DFT results

vdW-DF2 run on Eu2O2(SO4) (space group C2/c) finished: average volume per atom = 13.5 Å³/atom; vs observed: volume 12.36 Å³/atom (diffraction)
DFT-HSE06 run on rock-salt AgCl finished: average volume per atom = 22.1 Å³/atom; vs observed: volume 21.33 Å³/atom (diffraction)
DFT-r2SCAN run on cubic NaClO3 finished: average volume per atom = 14.0 Å³/atom; vs observed: volume 14.12 Å³/atom (diffraction)
DFT-r2SCAN run on almandine (Fe3Al2Si3O12) finished: average volume per atom = 9.5 Å³/atom; vs observed: volume 9.54 Å³/atom (100 K, diffraction)
r²SCAN+rVV10 run on orthorhombic BiTaO4 finished: average volume per atom = 13.7 Å³/atom; vs observed: volume 13.72 Å³/atom (diffraction)
optB88-vdW run on Zn3In2S6 (space group P3m1) finished: average volume per atom = 22.0 Å³/atom; vs observed: volume 22.29 Å³/atom (diffraction)
SCAN run on fluorite-type LuH2 (space group Fm-3m) finished: average volume per atom = 10.2 Å³/atom; vs observed: volume 10.62 Å³/atom (diffraction)
RPBE run on fcc Ca (space group Fm-3m) finished: average volume per atom = 44.4 Å³/atom; vs observed: volume 43.93 Å³/atom (298 K, diffraction)